DFT results

Compound & Symmetry & System & Functional & Remark & Result & experiment \\
\hline
orthorhombic Y$_2$ScZn$_6$Al$_6$ & Fmmm, no. 69 & under uniaxial strain of +2.4% in the [001] direction, other dimensions fixed & HSE06 & - & N(E) within ~0.4 eV of E$_F$ 0.235 states/eV per atom; E(ε) − E(0) 5.166 meV atom⁻¹; stress along the uniaxial loading direction (positive for tension) 3.534 GPa & - \\
CsCl-type CoSi & Pm-3m & +0.8% uniaxial strain along [001] & SevenNet-l3i5 (machine-learned potential) & - & cell volume per atom 11 Å^3/atom & - \\
hexagonal ZrAuGa & P6$_3$/mmc, no. 194 & - & PBEsol & - & N(E) within ~0.2 eV of E$_F$ 0.722 states/eV per atom; Hill shear modulus 62.80 GPa; E$_{Hill}$ 164.0 GPa; second-order elastic constant C$_{11}$ 272.6 GPa; second-order elastic constant C$_{12}$ 105.8 GPa; second-order elastic constant C$_{13}$ 100.2 GPa & - \\
BeCdHgSe3 & Cm & - & MN12-SX & - & CBM effective mass 0.14 m_0 & - \\
stannite Cu2CdSiTe4 & I-42m & -2.4% biaxial strain in the (110) plane & PBEsol & - & E(ε) − E(0) 10.00 meV atom⁻¹; average in-plane stress (tensile positive) -2.419 GPa & - \\
tetragonal TiHfCN & P4/mmm, no. 123 & - & PBEsol & - & N(E) within ~0.2 eV of E$_F$ 0.283 states/eV per atom; mean Fermi velocity ⟨v$_F$⟩ 6.898 10⁵ m/s; Hill shear modulus 202.5 GPa; E$_{Hill}$ 488.3 GPa; second-order elastic constant C$_{11}$ 558.8 GPa; second-order elastic constant C$_{12}$ 188.4 GPa & - \\
Fe9Co2Pd & P4/mmm & - & r²SCAN & - & magnetic moment per atom 2.4 μ_B/atom & - \\
triclinic C$_{18}$H$_{10}$Cl$_2$O$_2$S$_2$ & P$\bar{1}$, no. 2 & -3.6% uniaxial strain parallel to [100] & rVV10 & - & theoretical minimum direct band gap 1.173 eV & unstrained C18H10Cl2O2S2 (P-1): optical gap = 2.08 eV (295 K, optical spectroscopy) \\
monoclinic Au$_3$Cu$_7$ & C2/m, no. 12 & - & LDA (VWN) & - & theoretical bandgap energy 0.0 eV & - \\
tetragonal Na$_2$La$_2$SbCl$_5$ & I4/mmm, no. 139 & P = 1 GPa & PBEsol+D3(BJ) & - & cell volume per atom 30 Å^3/atom & - \\
hexagonal HfMnGaC & P$\bar{6}$m2, no. 187 & spin-restricted & LDA & - & cell volume per atom 13 Å^3/atom & - \\
rhombohedral Zr$_3$MoSe$_6$ & R$\bar{3}$, no. 148 & - & PBEsol & - & theoretical bandgap energy 0.0 eV & - \\
tetragonal NaPrRuH$_6$ & P4$_2$/mmc, no. 131 & - & HSE06 & doubtful: it includes the strain energy of another functional's geometry & total-energy difference E − E(ordered F$\bar{4}$3m) 33.93 meV atom⁻¹ & - \\
wolframite indium tantalate & P2/c, no. 13 & (010) biaxial strain, ε$_∥$ = +2%, ε$_⊥$ = 0 & DD-RSH-CAM & - & theoretical minimum direct band gap 6.116 eV; median optical transition energy 10.46 eV & - \\
Ga2Al4As5P & P3m1 & - & PET-OMat-S (machine-learned potential) & - & formation energy -0.4 eV atom⁻¹ & - \\
orthorhombic Co$_2$Rh$_3$Al$_4$ & Pmmm, no. 47 & - & PBEsol & - & cell volume per atom 16 Å^3/atom & - \\